LiCN (space group Pnma, orthorhombic) by r2SCANh -> volume 17 Å³/atom; vs expt.: volume 17.69 Å³/atom (diffraction)
C15 Pt2Na (space group Fd-3m, cubic) by DFT-r2SCAN -> volume 18 Å³/atom; vs expt.: volume 17.45 Å³/atom (diffraction)
GaMg2PN4 (space group Pmn21, orthorhombic) by r2SCAN+rVV10 -> volume 11 Å³/atom
TeSe2 (space group P-3m1, trigonal) by r2SCAN+rVV10 -> volume 27 Å³/atom
SrCuCdF7 (space group P21/c) by r2SCAN+U -> volume 13 Å³/atom
SrBa8B6N12 (space group Pm-3m, cubic) by DFT-r2SCAN -> volume 19 Å³/atom
CuPS (space group Pnma) by r2SCAN+rVV10 -> volume 17 Å³/atom
Y6CN2 (space group C2/m, monoclinic) by DFT-r2SCAN -> volume 22 Å³/atom